Calculated properties

[r2SCAN] KBO2 [R-3c]: calculated Eg^dir = 4.80 eV
[r2SCAN] strontium hafnium fluoride (SrHfF₆) [Fm-3m]: crystal density = 3.66 g/cm^3, formation energy ΔEcp relative to the most competing phases = 36 meV/atom, cohesive energy Ec = 5.81 eV atom⁻¹
[r2SCAN] Ti-Cu-Sn compound Ti₂Cu₂Sn [P4/mbm]: formation enthalpy = -0.17 eV atom⁻¹
[r2SCAN] barium manganese tin arsenide (Ba₂Mn₂SnAs₄) [Ibam]: calculated energy band gap = 0.55 eV
[r2SCAN] SiB₄O₅N₂ [Imm2]: crystal density = 3.39 g/cm^3, cohesive energy Ec = 6.55 eV atom⁻¹
[r2SCAN] Sr-Ni-Sn compound Sr₈NiSn [I4/mmm], NM calculation: formation enthalpy = -0.01 eV atom⁻¹
[r2SCAN] cesium mercury fluoride (CsHgF₃) [P6₃/mmc], NM calculation: volume = 20.4 Å³/atom [expt.: CsHgF3 (Pm-3m): volume = 19.09 Å³/atom (diffraction)]
[r2SCAN] defect chalcopyrite Ga₂ZnS₄: volume = 21.0 Å³/atom
[r2SCAN] BaPbV2O6 [I4mm]: volume = 13.6 Å³/atom
[r2SCAN+U+rVV10] ScMoI2Br4 [Pmma]: crystal density = 4.44 g/cm^3, formation energy ΔEcp relative to the most competing phases = 40 meV/atom
[a fit to the RPA's screening (on r2SCAN's bands)] KNa2Sb [Fm-3m]: inverse screening length = 1.05 Å⁻¹
[r2SCAN+U] beta-VTeO₄: calculated Eg^dir = 2.19 eV
[r2SCAN] neodymium copper rhenium oxide (Nd₄Cu₃ReO₁₂) [Pmmn]: volume = 14.4 Å³/atom
[r2SCAN] manganese cobalt germanide (Mn₂CoGe₂) [C2/m]: crystal density = 7.24 g/cm^3, cohesive energy Ec = 3.97 eV atom⁻¹, density of states at the Fermi energy = 0.517 per eV per atom
[r2SCAN+U+rVV10] Mn4AsBr5 [I41/a]: magnetization M = 0.00 μ_B/atom
[r2SCAN+rVV10] thorium carbide (ThC₇) [C2/m], NM calculation: volume = 10.7 Å³/atom